At the DFT-PBEsol level, Ti3V3Al2C4 (P-3m1) shows a resistivity at 300 K of 20.8 μΩ cm.

At the DFT-PBEsol level, InAl4Sb5 (Imm2) (+3% biaxial strain in the (001) plane) shows a volume of 31.0 Å³ per atom.

At the DFT-PBEsol level, Ba2Au4ZnGaIn2 (C222) (+1% biaxial strain in the (001) plane) (remark: without LO-TO splitting) shows a top optical phonon of 156 cm⁻¹.

At the BEEF-vdW level, the Ta-Ni compound TaNi₃ (#69) shows a volume of 12.5 Å³ per atom. Measurements on TaNi3 (Pmmn) find a volume of 12.34 Å³/atom (diffraction).

At the DFT-HSE06 level, the Mg-Pt-In compound MgPt₂In (#139) (-3% biaxial strain in the (001) plane) (remark: without LO-TO splitting) shows a top optical phonon of 309 cm⁻¹.

According to HSEsol, In₆P₃As₂Sb (#25) has a volume of 27.2 Å³ per atom.

According to DFT-HSE06, Cd₃GeI₈ (#166) has a theoretical band gap of 2.46 eV.

At the DFT (LDA) level, GaCdAsS (#160) (remark: without LO-TO splitting) shows a top optical phonon of 327 cm⁻¹.

According to DD-RSH-CAM, the indium aluminum nitride InAl₂N₃ (#156) (-1.5% uniaxial strain along [0001]) has a theoretical smallest direct gap of 2.825 eV.

According to DFT-HSE06, the Ti-Nb-Ru-Al compound TiNbRuAl₅ (#123) has a theoretical band gap of 0.00 eV.

According to DFT-r2SCAN, the yttrium tin telluride Y₂SnTe₄ (#12) has a theoretical smallest direct gap of 1.231 eV.

At the Stillinger-Weber (force field) level, the cadmium mercury telluride Cd₂Hg₅Te₇ (#160) shows a volume of 33.8 Å³ per atom.

According to DFT-r2SCAN, the Pd-Ni compound Pd₂Ni (#139) (+2% uniaxial strain along [001]) has a net moment of 0.54 μB per atom.

At the DFT-PBEsol level, InK₅O₂S (#123) shows a density of 2.433 g/cm³, a mean distance to the nearest neighbour of 2.544 Å, a lattice constant a of 5.183 Å, a lattice constant c of 9.513 Å and a mean distance from the In site to its 2 nearest neighbours of 2.112 Å.

At the M06-SX level, Ga₄MgAs₄Se (#160) shows a theoretical smallest direct gap of 1.292 eV.

At the DFT-r2SCAN level, ZrNbSi (Ima2) (on the lattice of ZrWSi) shows a density of states within about 0.2 eV of the Fermi level of 0.540 states/eV per atom, a Drude plasma energy (mean over directions) of 4.004 eV and a resistivity times mean free path, ρλ (mean over directions) of 14.00 10⁻¹⁶ Ω m².